compound, symmetry, case, functional, remark, result, observed
CsCl-type CuZr, -, under biaxial strain of -1% in the (111) plane, PBEsol, -, cell length a 3.217 Å; volumetric mass density 7.723 g/cm3; mean nearest-neighbour (NN) spacing 2.773 Å; shortest Cu nearest-neighbour distance 2.773 Å; longest center-to-vertex distance in the Cu coordination polyhedron 2.824 Å; strain component in the direction normal to (111) 1.061 %, unstrained CuZr (amorphous): density 7.3 g/cm³ (melt-spun metallic glass ribbon); unstrained CuZr (Pm-3m): a = 3.262 Å (experimental value quoted from Pearson's handbook)
Ge2Zn2SeTe3, P4/mmm, -, PET-OMat-S (machine-learned potential), -, volume per atom 24.6 A^3/atom, -
hexagonal diamond silicon, -, under uniaxial strain of +1.2% in the [1-100] direction, CHGNet 0.3.0 (machine-learned potential), -, "E_strained − E_unstrained 0.886 meV/atom; σ (uniaxial, tension positive) 1.071 GPa", -
Ta5CB4, R-3m, pressurized to 3 GPa, PBEsol, -, density of states within about 0.2 eV of the Fermi energy 0.223 states/eV per atom, -
indium metaphosphate (InP3O9), Cc, "+1.6% (001) biaxial strain, out-of-plane dimension fixed", PBE+D3(BJ), doubtful, m_h* (harmonic average over directions) 7.416 m₀, -
Hf4Ti3N7, R-3m, under uniaxial strain of +4.5% in the [0001] direction, r2SCAN, -, volume per atom 11.0 A^3/atom, -
ErMn6Si3P, P-6m2, -, PBE, -, volume per atom 13.3 A^3/atom, -
LiAuO, Fddd, under uniaxial strain of -0.75% in the [100] direction, PBE, -, volume per atom 13.3 A^3/atom, -
In2GaAlSb4, Pm, -, PET-OMat-S (machine-learned potential), -, volume per atom 33.2 A^3/atom, -
Mg2Zn2Si4P3N5, P1, -1% uniaxial strain along [100], HSE06, -, calculated minimum direct energy gap 2.777 eV, -
PbSnS2, -, "ultrathin sheet, -0.75% equibiaxial in-plane strain", PBE, -, calculated VBM–CBM gap 1.39 eV, -
Au3Sb, Pmm2, -, r2SCAN, doubtful: it relaxed to a cell whose proportions differ from the given one's by over 8%, density of states within about 0.2 eV of the Fermi energy 0.326 states/eV per atom; average Fermi velocity 8.331 10⁵ m/s, -
NiWO4, P2/c, -, revPBE, -, volume per atom 11.2 A^3/atom, volume 10.65 Å³/atom (diffraction)
Ba2HfNbO6, P4/mmm, -, PBE, -, N(E_F) 0.267 states/eV per atom, -
Ta2VCN2, Pm, -, LDA, -, density of states within about 0.2 eV of the Fermi energy 0.284 states/eV per atom, -
cesium graphite (CsC8), P6/mmm, -, PBEsol, -, density of states within about 0.2 eV of the Fermi energy 0.222 states/eV per atom, -
w-boron nitride, P63mc, -, PBE, -, volumetric mass density 3.457 g/cm3; mean nearest-neighbour (NN) spacing 1.566 Å; cell length a 2.554 Å; cell parameter along the c axis 4.222 Å; average nearest-neighbor distance at the 4-coordinate B site 1.570 Å, "density 3.48 g/cm³ (wurtzite, 300 K), a = 2.55, c = 4.213 Å (w-BN, 298 K, X-ray structural analysis)"
"spinel cobalt(II,III) oxide", -, under biaxial strain of +2.4% in the (111) plane, PET-OMat-S (machine-learned potential), -, E_strained − E_unstrained 11.90 meV/atom; mean in-plane stress σ_∥ (positive = tensile) 8.028 GPa, -
Cs2LiGaH4F2, C2/m, under uniaxial strain of -1% in the [001] direction, GLLB-SC, -, m_e* 0.67 m₀, -
ordered Sn0.5Ge0.5O2, Cmmm, "uniaxially strained by +1.5% along [010], zero transverse strain", rigid-ion Morse (force field), without LO-TO splitting, maximum zone-center phonon frequency (no LO-TO splitting) 896 1/cm, -
CdMnTe2, Cmmm, "+2% (100) biaxial strain, out-of-plane dimension fixed", PBE+rVV10L+U, -, largest local magnetic moment (spin contribution) 4.545 μ_B, -
TiGeSi, C2/c, -, PBEsol, -, volume per atom 14.6 A^3/atom, -
ZnSiN2, R3m, -, LDA, -, incompressibility 199 GPa, -
MoOs2Al, Fm-3m, -, MACE-MPA-0 (machine-learned potential), -, lowest optical-branch frequency at the BZ center (negative for an imaginary mode) 59.03 1/cm, -
Fe2Co2N, P4/mmm, +0.8% biaxial strain in the (001) plane, LDA, -, net magnetization 1.47 μB/atom, -
La2FeAlO6, R-3, -, MACE-MPA-0 (machine-learned potential), -, lowest optical-branch frequency at the BZ center (negative for an imaginary mode) 32.74 1/cm, -
ordered Ge0.25Si0.75, P3m1, -, PBE0, -, calculated VBM–CBM gap 1.63 eV, -
hcp gold, P63/mmc, -, r2SCAN, -, volume per atom 17.6 A^3/atom, volume 17.77 Å³/atom (diffraction)
2H-tungsten disulfide, P63/mmc, -, rVV10, -, calculated VBM–CBM gap 0.94 eV, "band gap 1.4 eV (indirect, bulk)"
SiTeO4, Cmmm, -, MACE-MPA-0+D3(BJ) (machine-learned potential), -, G_Hill 75.87 GPa; isotropic Young's modulus in the Voigt–Reuss–Hill (VRH) scheme 204.7 GPa; Poisson's ratio (Voigt–Reuss–Hill average) 0.349; polycrystalline longitudinal sound velocity 7.690 km s⁻¹; transverse elastic wave velocity in the polycrystal 3.703 km s⁻¹; Θ_D (elastic) 557.4 K, -
B33 ZrNi, -, pressurized to 15 GPa, PW91, -, density of states within about 0.2 eV of the Fermi energy 0.684 states/eV per atom; average Fermi velocity 3.148 10⁵ m/s, -
lead hafnate (PbHfO3), I4/m, -, PBE, -, volume per atom 17.8 A^3/atom, PbHfO3 (Pbam): volume 14.12 Å³/atom (diffraction)